First-principles data

Formula, Space group, System, experimental value, Method, Remark, Result
FePtPdTe6, "P312, No. 149", -, -, HSEsol, -, largest local magnetic moment (spin contribution) 0.052 Bohr magnetons
TiTe3 (titanium tritelluride), "P4/mmm, No. 123", +1% (110) biaxial strain, -, vdW-DF2, -, magnetic moment 0.49 Bohr magnetons per atom
C4F6, R-3m, -, -, AFQMC, -, cohesive energy 4.644 eV/atom
PtCo2Mo, "I4/mmm, No. 139", at 5 GPa, -, TPSS, -, electronic DOS in a window of about ±0.4 eV centered on the Fermi energy 1.036 states/eV per atom; largest local magnetic moment (spin contribution) 1.140 Bohr magnetons
C6H16O14, "P-1, No. 2", -, -, rVV10, -, theoretical E_g 4.78 eV
Cr3Sr2As2O2, "I4/mmm, No. 139", FM spin arrangement, "Cr3Sr2As2O2 (I4/mmm): ordered moment = 2.68 μB (for Cr, neutron powder diffraction)", WC, -, electronic DOS in a window of about ±0.4 eV centered on the Fermi energy 0.636 states/eV per atom; degree of spin polarisation around E_F 20.56 %; largest local magnetic moment (spin contribution) 3.296 Bohr magnetons
ordered Ta1.5Nb0.5O5, "P1, No. 1", -, -, DFT-r2SCAN, -, lattice constant a 4.877 Å; b-axis lattice constant 5.547 Å; cell parameter along the c axis 6.862 Å; D_calc 7.841 g/cm3; mean nearest-neighbour distance 1.887 Å; shortest O–X distance (X in the first shell) 1.810 Å
TaIr7, Fm-3m, -, -, HSE03, -, electronic DOS in a window of about ±0.2 eV centered on the Fermi energy 0.481 states/eV per atom
TiCu2MgTe4, "Amm2, No. 38", -, -, DFT-r2SCAN, -, D_calc 5.111 g/cm3; mean nearest-neighbour distance 2.596 Å
AlCu2BSe4, "I-4, No. 82", -, -, DFT-r2SCAN, -, theoretical E_g 1.82 eV
InTi3O, "Cmcm, No. 63", at 6 GPa, -, PBEsol+DMFT, -, largest long-lived d-shell local moment in the paramagnetic state 0.234 Bohr magnetons; maximum instantaneous local moment of a d shell 1.644 Bohr magnetons; mass enhancement m*/m 1.290
Pb2ZnReO6, I4/m, -, -, DFT-PBEsol, -, atomic volume 12.5 Å^3/atom
CaLa3Se4, Cmmm, -, -, SevenNet-0 (machine-learned potential), without LO-TO splitting, top zone-centre optical mode 167 cm⁻¹
AgTa3, "Pm-3n, No. 223", -, -, r²SCAN+rVV10, -, atomic volume 17.5 Å^3/atom
NaNbO3, Pm-3m, at 2 GPa, NaNbO3 (Pm-3m) at ambient pressure: volume = 12.24 Å³/atom (diffraction), DFT-PBEsol, -, atomic volume 12.1 Å^3/atom
orthorhombic SnTi3, -, -1.5% (001) biaxial strain, -, vdW-DF-cx, -, "electronic DOS in a window of about ±0.2 eV centered on the Fermi energy 0.952 states/eV per atom; strain energy per atom 6.125 meV/atom; average in-plane normal stress (+ tensile, − compressive) -3.857 GPa"